Calculations on molybdenum trioxide (MoO$_3$) (P4/nmm, tetragonal) with r2SCAN+U yield a ΔE$_f$ of -1.87 eV per atom. In the lab, MoO3 (Pnma) shows a formation enthalpy of -755 kJ/mol (298 K).
Calculations on Pt$_{12}$Ca$_2$Si$_7$ (P$\bar{3}$, trigonal) with r²SCAN yield a ΔE$_f$ of -0.89 eV per atom.
With r²SCAN, we obtain for hexagonal tricobalt nitride a density of 8.19 g/cm3, an E$_{compound}$ − E$_{competing}$ phases of 174 meV atom⁻¹, a cohesion energy of 4.57 eV per atom and a total density of states (TDOS) at E$_F$ of 0.43 per eV per atom. In the lab, Co3N (hexagonal close-packed) shows a density of 7.92 g/cm³.
With r2SCAN+U, we obtain for BaCoO2 (P3121) a shear modulus of 32 GPa and an elastic modulus of 85 GPa.
Calculations on (NH$_4$)$_4$(CO$_3$)(HCO$_3$)$_2$·H$_2$O (Fmm2, orthorhombic) with r2SCAN+rVV10 yield a shear modulus of 8 GPa and an elastic modulus of 24 GPa.
With r²SCAN, we obtain for NiHfH$_3$ (Cmcm, orthorhombic) a cell volume per atom of 7.6 A^3/atom.
Calculations on the (110) surface plane of Cu$_2$Sc (I4/mmm, tetragonal) with r²SCAN yield a WF of 3.94 eV.
Calculations on barium pyrophosphate (Ba$_2$P$_2$O$_7$) (Pnma, orthorhombic) with r²SCAN yield a density of 4.10 g/cm3, an E$_{compound}$ − E$_{competing}$ phases of -25 meV atom⁻¹ and a cohesion energy of 5.81 eV per atom. Experimentally, it has a density of 3.9 g/cm³ (orthorhombic, 293 K).
With G0W0 with the Bethe-Salpeter equation (from r2SCAN), we obtain for ZrLi$_2$TeO$_6$ (R3, rhombohedral) a lowest direct excitonic transition energy from G₀W₀ and the Bethe–Salpeter equation of 5.15 eV and a calculated exciton binding energy included in the optical gap of 0.92 eV.
Calculations on Heusler MnCo$_2$Sb with the RPA on formation and cohesion (on r2SCAN's orbitals) yield a RPA cohesive energy of 3.54 eV per atom.
Calculations on CoFe$_3$Pr$_2$Ge$_4$ (P$\bar{4}$m2, tetragonal) with r²SCAN yield a ΔE$_f$ of -0.45 eV per atom.
With r²SCAN, we obtain for the (201) surface plane of Mg$_2$Te$_3$O$_8$ (C2/c, monoclinic) a surface energy σ of 0.49 J/m^2.
With r²SCAN, we obtain for L10 FePt (P4/mmm) a maximum local magnetic moment of 3.29 μB, a magnetization of 1.49 T, an absolute DOS spin polarization at E$_F$ of 56 % and an energy of the lowest non-ferromagnetic order relative to the ferromagnetic state of 24 meV per magnetic atom. In the lab, FePt (P4/mmm) shows an ordered moment of 2.8 μB (for Fe, by neutron diffraction, on a bulk sample) and a net moment of 1.7 μB/atom.
With r²SCAN, we obtain for CuTc$_4$Ti$_5$ (P4/mmm, tetragonal) a density of 7.83 g/cm3, an E$_{compound}$ − E$_{competing}$ phases of 17 meV atom⁻¹, a cohesion energy of 5.71 eV per atom and a total density of states (TDOS) at E$_F$ of 0.83 per eV per atom.
With r2SCAN+rVV10, we obtain for the (100) surface plane of SiAsS (C2/m, monoclinic) an ionisation energy of 5.31 eV.
Calculations on MnScSi$_2$ (Pbam, orthorhombic) with r²SCAN yield a magnetic moment of 0.00 μ_B/atom.
Calculations on barium metatantalate (BaTa$_2$O$_6$) (Pbam, orthorhombic) with HSE06 yield a cell volume per atom of 13.9 A^3/atom.
With r²SCAN, we obtain for TlSe-type GaInTe$_2$ a ΔE$_f$ of -0.36 eV per atom.
With r²SCAN, we obtain for HfCoGe2 (P4/nmm) a density of 10.07 g/cm3, an E$_{compound}$ − E$_{competing}$ phases of 38 meV atom⁻¹, a cohesion energy of 5.15 eV per atom and a total density of states (TDOS) at E$_F$ of 0.40 per eV per atom.
With r2SCAN+rVV10, we obtain for AgRbTe (P6$_3$/mmc, hexagonal) a magnetic moment of 0.00 μ_B/atom.
With r²SCAN, we obtain for IrMnLiH$_6$ (F$\bar{4}$3m, cubic) an energy required to liberate one H$_2$ molecule of 0.30 eV per molecule and a first-step weight loss due to H$_2$ release of 1.55 %.
With r2SCAN+rVV10, we obtain for silicon tetrafluoride (SiF$_4$) (I$\bar{4}$3m, cubic) a ΔE$_f$ of -3.40 eV per atom.
With DD-RSH-CAM, we obtain for Al2Si2O7 (C2/c) a calculated bandgap of 9.70 eV.
With r2SCAN+DMFT at 600 K, we obtain for Mn$_2$CaAs$_2$ (P$\bar{3}$m1, trigonal) (double counting: following, kelvin: 600) a magnetic-ion share of the DMFT DOS at the gap edge where that share is smaller (0 if gapless or if a wide band sets the gap) of 34 %.